the aluminum nitride AlN (R3m, #160) (at 7.5 GPa) was studied in r²SCAN0, where its computed direct gap E_g,dir equals 7.084 eV. When AlN (F-43m) is measured, the smallest direct gap is 5.93 eV (film, spectroscopic ellipsometry). Within HSE, ZnS (P3m1) is found to have a computed band gap of 3.42 eV. As measured, ZnS (phase not stated) has a band gap of 3.8 eV (n-type). Within r²SCAN, the strontium platinum tungsten oxide SrPtWO6 (P312, #149) is found to have a static dielectric constant of 13.7. Within GGA-PBEsol, intermetallic TiCu2Zn (Fm-3m, #225) (on the lattice of ZrCu2Zn) is found to have a K_0 of 85 GPa. Within M08-SO, Ga2B4As3Sb3 (P3m1, #156) (+2% biaxial strain in the (0001) plane, other dimensions held) is found to have a computed direct gap E_g,dir of 2.885 eV. Within MACE-MPA-0 (machine-learned potential), intermetallic PtCuGa (P6_3/mmc, #194) is found to have a K_0 of 170 GPa. LaMnSbO6 (P312) (-3% biaxial strain in the (10-10) plane) was studied in optB86b-vdW+U, where its maximum local spin moment equals 2.981 Bohr magnetons. the yttrium nickel boride YNiB2 (Amm2, #38) (+0.75% uniaxial strain along [100]) was studied in r²SCAN+rVV10, where its average DOS within approximately ±0.2 eV of the Fermi level equals 0.567 states/eV per atom, its mean carrier speed at the Fermi energy equals 2.839 10⁵ m/s, its strain energy equals 0.443 meV/atom and its uniaxial tensile stress (negative in compression) equals 1.277 GPa. Within r²SCAN, InGaN2 (I-42d) (-0.5% biaxial strain in the (001) plane) is found to have a strain energy of 0.441 meV/atom and a mean in-plane stress (negative in compression) of -0.971 GPa. Within r²SCAN+SOC, NbTi5C6 (P-3m1) (-1.5% uniaxial strain along [0001]) is found to have an average DOS within approximately ±0.4 eV of the Fermi level of 0.202 states/eV per atom, a strain energy of 3.516 meV/atom and a uniaxial tensile stress (negative in compression) of -7.128 GPa. Within r²SCAN, TaIr2Cu (Immm) is found to have a computed band gap of 0.00 eV. Within MACE-MPA-0 (machine-learned potential), Ba9Te2Se (C2/m, #12) (remark: without LO-TO splitting) is found to have a maximum zone-center phonon frequency (no LO-TO splitting) of 110 1/cm. the scandium aluminum gallium silicide Sc6AlGaSi4 (C2/m, #12) (+1.6% biaxial strain in the (001) plane) was studied in DFT-LDA, where its computed band gap equals 0.00 eV. the barium nitride BaN2 (C2/c, #15) was studied in r²SCAN+SOC, where its E_f equals -0.66 eV per atom. Experiment gives BaN2 (C2/c) a formation enthalpy of -41 kcal/mol (298 K). Within HSE12s, Hf2MnAu (P4/mmm) (on the lattice of Hf2MoAu) (remark: without LO-TO splitting) is found to have a maximum zone-center phonon frequency (no LO-TO splitting) of 223 1/cm. the silver indium bismuth chloride Ag2InBiCl6 (R3, #146) was studied in GGA-PBEsol, where its computed direct gap E_g,dir equals 2.411 eV. Within PET-OMat-S (machine-learned potential), ScTiMn4 (F-43m) is found to have a longitudinal wave velocity of the polycrystalline aggregate of 5.603 km/s, a S-wave velocity of the polycrystalline material of 2.127 km/s and a Debye temperature Θ_D from the average sound velocity of 303.6 K. Ga2S2Te (I41md) was studied in GGA-PBEsol, where its K_0 equals 28 GPa. Within PBEsol+D3, CsGeAs (P3m1) is found to have a K_0 of 35 GPa. intermetallic ZrCuGaAl (Pmmm, #47) was studied in r²SCAN, where its mass density equals 6.498 g/cm³, its mean nearest-neighbour distance equals 2.806 Å, its unit-cell parameter a equals 3.965 Å, its b-axis length equals 3.971 Å, its lattice constant c equals 4.081 Å and its Zr-site bond length averaged over the 12 nearest neighbours equals 2.833 Å. Within GGA-PBEsol, V2Pt (Fmmm) (on the lattice of V2Ni) (remark: without LO-TO splitting) is found to have a maximum zone-center phonon frequency (no LO-TO splitting) of 376 1/cm. intermetallic CoCu2In2 (P3m1, #156) (at 8 GPa) was studied in r²SCAN, where its average DOS within approximately ±0.2 eV of the Fermi level equals 0.426 states/eV per atom and its spin polarisation in the vicinity of the Fermi level equals -36.84 %. Ag4Au2TaNbS8 (P-4m2, #115) was studied in r²SCAN, where its static dielectric constant equals 5.6. Within HSE, Y6AlGaCN (F-43m, #216) is found to have an average DOS within approximately ±0.4 eV of the Fermi level of 0.253 states/eV per atom, a VRH shear modulus G of 73.27 GPa, a Hill-averaged Young's modulus of 172.8 GPa, a highest zone-center phonon frequency of the computed cell of 493.7 1/cm, an Y6AlGaN2–Y6AlGaC2 mixing energy (Fm-3m endmembers as reference) of -13.32 meV/atom and a Hill-averaged Poisson ratio of 0.179.